First-principles data

| crystal | symmetry | system | functional | result | experimental value |
|---|---|---|---|---|---|
| rhombohedral Ba4ZrO6 | R-3c | - | an optimally tuned hybrid (PBE-based) | optimally tuned short-range exact-exchange fraction 23.4 %; WF spread Ω for the orbital used to tune the hybrid 1.72 Å² | - |
| hexagonal Hf2InN | P6_3/mmc | - | DFT (r2SCAN) | shear modulus 97 GPa; Young's modulus E 241 GPa | - |
| tetragonal Fe2WO6 | P4_2/mnm | - | HSE06, on the structure from r2SCAN+U, of the electrons alone, at long wavelengths | linear birefringence 0.110; refractive index 2.468 | - |
| TiNb5C4 | C2/m | - | phonons alone in r2SCAN, at 300 K | electron MFP at room temperature (r²SCAN, incl. SOC correction if any) 5.8 nm; phonon contribution to the electrical resistivity at room temperature at the r2SCAN level, with any spin-orbit coupling (SOC) correction included 40.02 uOhm cm | - |
| Ti4N5 | I4/m | - | r2SCAN, harmonic | lowest zone-center optical phonon frequency from r2SCAN (imaginary modes shown as negative) 92 1/cm; max. phonon frequency at q = 0 (r2SCAN, without NAC) 640 1/cm; ω_min at cell-doubling q-points (r2SCAN, negative if imaginary) 85 1/cm; largest imaginary phonon frequency (r2SCAN, given as negative, 0 if none) 0 1/cm; upper limit of the r2SCAN phonon spectrum 718 1/cm; phonon DOS centroid (r2SCAN) 407 1/cm | - |
| cubic Ho6ErS8 | Fm-3m | - | r2SCAN, with independent particles | film k at 365 nm 0.18; 365 nm refractive index (RI) of the film 2.03 | - |
| α-Fe6Ga5 (20-1) | - | - | DFT (r2SCAN) | E_vac − E_F 4.21 eV | - |
| monoclinic Pd3AgBi (011) | P2_1/m | - | r2SCAN+rVV10 | E_vac − E_F 4.33 eV | - |
| rhombohedral Sr2Mg2Cd15 (01-15) | R-3m | - | DFT (r2SCAN) | surface energy σ 0.69 J/m2 | - |
| orthorhombic Na3VO4 | Pmn2_1 | - | r2SCAN+rVV10 | ρ_calc 2.63 g/cm^3; energy relative to the most stable decomposition products -74 meV/atom; atomisation energy per atom 4.82 eV/atom | Na3VO4 (cubic): density 2.722 g/cm³ |
| orthorhombic Sb3AsS6 | Pmc2_1 | - | r2SCAN+rVV10 | E_f -0.27 eV/atom | - |
| monoclinic Al2TeS2 (201) | Cc | - | DFT (r2SCAN) | surface energy σ 0.31 J/m2 | - |
| tetragonal Be2GeSiP4 | I-4 | - | strained cells' levels (r2SCAN, without spin-orbit coupling) | CBM deformation potential E_def 1.8 eV | - |
| orthorhombic TlBr2 | Pnna | - | phonons at Γ and the response to a field (r2SCAN+rVV10) | low-frequency dielectric constant used as input to AMSET 11.0; effective polar phonon frequency in energy units 10 meV | - |
| orthorhombic Hf3SiC | Cmcm | - | the RPA on the rivals' mixture (on r2SCAN's orbitals) | ΔE_RPA relative to the competing phase mixture 46 meV/atom | - |
| triclinic Mg2V4O9 | P-1 | - | Meep, on r2SCAN+U with the gap of HSE06 | extinction ratio of the wire grid at 193 nm 34.0 dB; wire-grid polarizer transmittance at 193 nm 25 % | - |
| orthorhombic Mg2InSbN4 | Pmn2_1 | - | DFT (r2SCAN) | mean atomic volume 13.9 A^3/atom | - |
| cubic Zn2Ge3O8 | P4_332 | - | G0W0 from r2SCAN | N_v*K* (holes, G_0W_0) 5.0; G0W0 hole effective mass along the lightest direction 3.28 m_e; G0W0 hole effective mass along the heaviest direction 3.28 m_e; assured hole Fermi-surface complexity factor N_v*K* at the G₀W₀ level 5.0; assured hole density-of-states effective mass (G0W0) 8.49 m_e | - |
| orthorhombic Cu2GeSeS2 | Imm2 | - | DFT (r2SCAN) | E_f -0.38 eV/atom | - |
| Nb3Mo | Fm-3m | (111) surface | DFT (r2SCAN) | surface energy σ 2.72 J/m2 | - |
| monoclinic La2Al2Ge3 | C2/m | - | DFT (r2SCAN) | ρ_calc 5.46 g/cm^3; energy relative to the most stable decomposition products 17 meV/atom; atomisation energy per atom 4.50 eV/atom; N(E_F) 0.50 per eV per atom | - |
| mullite-type Bi2Ga4O9 | - | - | hybrid DFT (HSE06) | calculated lowest direct bandgap 4.39 eV; ρ_calc 7.10 g/cm^3; energy relative to the most stable decomposition products -22 meV/atom | band gap 2.75 eV (powder) |
| orthorhombic Sc3GeTe2 | Fddd | - | DFT (r2SCAN) | ρ_calc 5.32 g/cm^3; energy relative to the most stable decomposition products -8 meV/atom; atomisation energy per atom 4.68 eV/atom; N(E_F) 0.43 per eV per atom | - |
| β-Ca3Al2N4 (001) | - | - | DFT (r2SCAN) | surface energy σ 1.40 J/m2 | - |